formula; symmetry; measured; method; remark; result
sapphire (Al2O3); -; highest zone-centre phonon 751 cm⁻¹ (corundum, ceramic, Raman backscattering); r²SCAN; without LO-TO splitting; highest phonon wavenumber at q = 0 (without LO–TO splitting) 758 cm-1
Li2CuAl; Fm-3m; -; r²SCAN; -; formation enthalpy -0.01 eV per atom
RbB5C; P4mm; -; r²SCAN; -; static dielectric constant ε0 6.8
LaB2N3; P-62m; -; HSE; -; calculated VBM–CBM gap 2.43 eV
AlHg2AgSe4; I-42m; -; r2SCAN+D4; -; "conduction-band density of states effective mass 0.07 m_0; smallest splitting between the lowest and next conduction bands near the conduction band minimum 2.86 eV; m*e along the lightest axis 0.07 m_0; electron effective mass in the heaviest direction 0.08 m_0; interband spacing to the next-higher band at the electron band edge 2.95 eV; hole density-of-states effective mass 3.91 m_0"
LiCdBi; F-43m; -; PBEsol, Reuss's bound at 300 K; -; PBEsol Reuss bulk modulus KR at 300 K 35 GPa
InBiTe3; R3m; -; HSE; -; calculated VBM–CBM gap 1.36 eV
Si2OBr6; R-3; -; r2SCAN+D4; -; ν_NQR(⁷⁹Br) 179.7 MHz
Pd4AgCdP; P4/mmm; -; GGA-PBEsol; -; electrical resistivity of a square nanowire 8 nm wide at 300 K 27.5 uOhm cm
GaInO3 II; -; -; r2SCAN+rVV10; -; calculated Kane parameter Ep for the transition across the lowest direct bandgap 3.14 eV
perovskite CrTlO3; -; -; r²SCAN; -; calculated VBM–CBM gap 0.18 eV
BaLi2SiS4; I-42m; -; r²SCAN; without LO-TO splitting; highest phonon wavenumber at q = 0 (without LO–TO splitting) 510 cm-1
Ga4Ti2Y; I4/mmm; -; r2SCAN+rVV10, from the Fermi surface; -; average Drude plasma frequency 2.72 eV
MoIn2S2; P3m1; -; r2SCAN+rVV10, from the Fermi surface; -; average Drude plasma frequency 5.29 eV
LuPd2Au; P42/mmc; -; r²SCAN; -; calculated VBM–CBM gap 0.00 eV
Fr4CdP2; Pnnm; -; r2SCAN+rVV10; -; formation enthalpy -0.35 eV per atom